Calculated properties

compound & symmetry & case & functional & remark & result & lab value \\
\hline
InGa2Al3N6 & Cm & O substituting for N (next to 1 Al, 1 Ga and 2 In), 1 in 18 & WC & - & computed width of the largest electronic gap close to EF 1.839 eV; computed energy gap between occupied and unoccupied states 0.000 eV & - \\
YSc2InN4 & P2/m & O substituting for N (next to 1 In, 3 Sc and 2 Y), 12.5% O & r²SCAN & - & computed width of the largest electronic gap close to EF 1.383 eV; computed energy gap between occupied and unoccupied states 0.000 eV & - \\
beta-sodium disulfide & - & - & GGA-PBE & - & computed width of the largest electronic gap close to EF 1.210 eV; computed energy gap between occupied and unoccupied states 1.210 eV & - \\
Mg3Zn2O5 & C2/m, no. 12 & - & PBE+D3(BJ) & - & computed width of the largest electronic gap close to EF 2.690 eV; computed energy gap between occupied and unoccupied states 2.690 eV & - \\
Ag2InGaO4 & P2/m, no. 10 & neutral Ga on the Ag site (Ga_Ag) (site 2 of 2), 32-site supercell & PBE0@PBE & doubtful & computed width of the largest electronic gap close to EF 1.999 eV; computed energy gap between occupied and unoccupied states 1.999 eV & - \\
Hf3Zr3N4O6 & Cm, no. 8 & - & DFT-LDA & - & computed width of the largest electronic gap close to EF 2.711 eV; computed energy gap between occupied and unoccupied states 2.711 eV & - \\
Zn6S5Se & P3m1, no. 156 & Al-on-Zn substitution (Al_Zn) (site 4 of 6), substituted fraction x = 1/18 & rev-vdW-DF2+U & - & computed width of the largest electronic gap close to EF 1.381 eV; computed energy gap between occupied and unoccupied states 0.000 eV & - \\
GaB3P4 & P-43m, no. 215 & - & r²SCAN & - & computed width of the largest electronic gap close to EF 0.619 eV; computed energy gap between occupied and unoccupied states 0.619 eV & - \\
C & Fd-3m & - & HSE06@PBE & - & computed width of the largest electronic gap close to EF 5.277 eV; computed energy gap between occupied and unoccupied states 5.277 eV & band gap 5.47 eV (diamond, 300 K) \\
MgZn5O6 & Cm, no. 8 & neutral O vacancy defect (Vac_O) (site 3 of 6), 36-site supercell & GGA-PBE & - & computed width of the largest electronic gap close to EF 1.678 eV; computed energy gap between occupied and unoccupied states 1.678 eV & - \\
ScInN2 & P4/nmm, no. 129 & neutral Sc vacancy defect (Vac_Sc), 32-site supercell & HSE & - & computed width of the largest electronic gap close to EF 1.312 eV; computed energy gap between occupied and unoccupied states 0.000 eV & - \\
HfZrSe4 & P-3m1, no. 164 & at a (0001) biaxial strain of +1.5% & DFT-LDA & - & computed width of the largest electronic gap close to EF 0.204 eV; computed energy gap between occupied and unoccupied states 0.204 eV & - \\
Bi4Sb2Te9 & - & nanosheet & r²SCAN & - & computed width of the largest electronic gap close to EF 0.981 eV; computed energy gap between occupied and unoccupied states 0.981 eV & - \\
hafnium dioxide & Pca2_1, no. 29 & neutral O vacancy defect (Vac_O) (4-fold site), 24-site supercell & PBE0 & doubtful & computed width of the largest electronic gap close to EF 3.075 eV & undoped HfO2 (phase not stated): band gap 5.9 eV \\
InGaAl4As6 & P2, no. 3 & - & TPSS & - & computed width of the largest electronic gap close to EF 1.402 eV; computed energy gap between occupied and unoccupied states 1.402 eV & - \\
NaCaBO3 & C2/c, no. 15 & Cl-on-O substitution (Cl_O) (site 2 of 2), dopant: Cl, 5.56% & DFT-LDA & - & computed width of the largest electronic gap close to EF 2.650 eV; computed energy gap between occupied and unoccupied states 0.000 eV & - \\
α-cadmium(II) sulfate & - & In-on-Cd substitution (In_Cd), substituted fraction x = 1/4 & GGA-PBE & - & computed width of the largest electronic gap close to EF 1.764 eV; computed energy gap between occupied and unoccupied states 0.000 eV & - \\
Sn4S5Se3 & R3m, no. 160 & - & GGA-PBEsol & - & computed width of the largest electronic gap close to EF 0.509 eV; computed energy gap between occupied and unoccupied states 0.509 eV & SnS1.25Se0.75 (alloy, P-3m1): optical gap 1.71 eV (300 K, piezoreflectance) \\
GeSi5N8 & I-4, no. 82 & neutral N vacancy defect (Vac_N) (next to 3 Si), 28-site supercell & HSE & - & computed width of the largest electronic gap close to EF 2.033 eV; computed energy gap between occupied and unoccupied states 0.000 eV & - \\
InAl2As3 & P3m1 & Mg substituting for Al (site 1 of 2), under -1% of biaxial strain in the (0001) plane ({111} on the underlying cubic axes), 1 in 8 & GGA-PBE & - & computed width of the largest electronic gap close to EF 0.696 eV; computed energy gap between occupied and unoccupied states 0.000 eV & - \\
Mg2SSe & P-4m2, no. 115 & As-on-Se substitution (As_Se), substituted fraction x = 1/8 & BLYP+D3(BJ) & - & computed width of the largest electronic gap close to EF 2.193 eV; computed energy gap between occupied and unoccupied states 0.000 eV & - \\
GeSi3O8 & Cmmm, no. 65 & neutral Ge on the Si site (Ge_Si) (site 1 of 2), 24-site supercell & PBE0@PBE & - & computed width of the largest electronic gap close to EF 6.178 eV; computed energy gap between occupied and unoccupied states 6.178 eV & - \\
MgZnO2 & R3m, no. 160 & Mn-on-Zn substitution (Mn_Zn), substituted fraction x = 1/7 & HSE03 & doubtful & computed width of the largest electronic gap close to EF 2.129 eV & Mg0.5Zn0.5O (alloy): band gap 4.5 eV (film) \\
GeSi2N4 & P2_1/m, no. 11 & O-on-N substitution (O_N) (site 3 of 4), substituted fraction x = 1/16 & HSE & - & computed width of the largest electronic gap close to EF 2.389 eV; computed energy gap between occupied and unoccupied states 1.408 eV; net μ_spin per cell 0.998 Bohr magnetons; highest spin moment of any atom 0.345 Bohr magnetons & - \\